Simulation summary

LAK gives A15 Nb₃Sb a computed bandgap of 0.00 eV. In the lab, it shows a band gap of 0 eV (a metal, no gap).
HSE predicts that Mn₂CoAl (space group #216) has a computed bandgap of 0.00 eV.
HSE gives Ba₂Cu₂BiAs (space group #187) ((1,1) superlattice) a computed bandgap of 0.00 eV.
AM05 gives V₆GaIr (space group #200) ((1,1) superlattice) a computed bandgap of 0.00 eV.
r²SCAN gives Nb₂V₂CrMoAl₂ (space group #6) ((1,1) superlattice) (remark: doubtful) a computed bandgap of 0.00 eV.
HISS+SOC predicts that La₂Pd₄Sb₂AsP (space group #11) ((2,2) superlattice) has a computed bandgap of 0.00 eV.
HSE gives LaNb₂Si₂C (space group #123) a computed bandgap of 0.00 eV.
HISS predicts that 3R-WSe2 (space group R3m) has a computed bandgap of 1.62 eV. In the lab, WSe2 (2H, P63/mmc) shows a band gap of 1.2 eV (bulk, indirect).
HSE12s predicts that a 2D form of Te₂Se has a computed bandgap of 1.12 eV.
r2SCAN+rVV10 predicts that CuAgC4N6 (space group C2/m) (1 + 1 superlattice) has a computed bandgap of 2.89 eV.
HISS gives Pd₃S (space group #63) a computed bandgap of 0.00 eV.
HSE predicts that ZrNbMo₂SiGe (space group #6) ((1,1) superlattice) has a computed bandgap of 0.00 eV.
HSE predicts that Mn2VSi (space group F-43m) (remark: doubtful) has a computed bandgap of 0.00 eV.
HSE gives ordered Ta₀.₅Nb₀.₅Co₃ (space group #123) ((1,1) superlattice) a computed bandgap of 0.00 eV.
r²SCAN predicts that LaScAl₂O₆ (space group #123) ((1,1) superlattice) has a computed bandgap of 2.37 eV.
HSE predicts that GaNbO₄ (space group #13) has a computed bandgap of 4.76 eV.